| Crystal | Symmetry | Case | Theory | Remark | Result | experimental value |
|---|---|---|---|---|---|---|
| Sc3NbO | R-3m | - | GGA-PBEsol | - | electronic DOS in a window of about ±0.4 eV centered on the Fermi energy 1.054 states/eV per atom | - |
| hexagonal NbMnAs (10-10) surface | P-62m, #189 | film 11.1 angstroms in thickness | HSE12s | not the ground state | calculated energy gap 0.00 eV | - |
| trigonal Pd₆Sb₂P | P31m, #157 | neutral Sb_Pd defect (12-fold site), cell size N_atoms = 27 | GGA-PBEsol | - | electronic DOS in a window of about ±0.4 eV centered on the Fermi energy 0.423 states/eV per atom | - |
| Nb4VSn2 | R-3m | (0001) surface, 13.1 Å film | HSE06 hybrid DFT | - | electronic DOS in a window of about ±0.2 eV centered on the Fermi energy 0.450 states/eV per atom; near-E_F spin polarization 11.23 %; highest spin moment of any atom 1.620 μB | - |
| trigonal ZnO | P3m1, #156 | Ag_Zn defect (site 6 of 6), 16.7% Ag-doped | PBEsol+SOC | - | M_tot per cell 0.993 μB; highest spin moment of any atom 0.461 μB; largest single-atom μ_orb (magnitude) 0.077 μB | - |
| YRuO3 | Pnma | (001) surface, 10.2 Å film | HSE06 hybrid DFT | doubtful: a missing or small moment may come from starting with too little spin, or none | net magnetic moment μ 0.20 Bohr magnetons per atom | - |
| rhombohedral LaGaO3 | R-3c | P substituting for O, 16.7% P | r2SCAN meta-GGA | - | cell length c 13.47 Å; avg. dopant–NN distance (2 neighbors) 2.501 Å; atomic volume change ΔΩ/Ω_0 26.01 % | - |
| Y2WO6 | P42/mnm | - | N12 | - | calculated widest gap in the density of states around E_F 2.672 eV; calculated gap between the highest occupied and lowest unoccupied levels 2.672 eV | - |
| rhombohedral Ba₂LaTaO₆ | R-3, #148 | Cs_Ba defect, 12.5% Cs-doped | r2SCAN meta-GGA | - | M_tot per cell 1 μB; highest spin moment of any atom 0.066 μB | - |
| trigonal Pt₃Au₂ | P-3m1, #164 | neutral Cᵢ defect, 35-atom cell, Au-rich growth conditions | HSE06 hybrid DFT | doubtful: it includes the strain energy of another functional's geometry | defect formation energy 0.34 eV | - |
| Heusler NbRu₂Al | - | - | r2SCAN meta-GGA | - | lattice parameter along the a axis 6.155 Å | a = 6.15 Å (295 K, powder X-ray diffraction) |
| tetragonal Ru₂CoAl₃ (100) surface | P4/nmm, #129 | film 8.3 angstroms in thickness | r2SCAN meta-GGA | doubtful: it includes the strain energy of another functional's geometry | surface energy γ 2.49 J/m2 | - |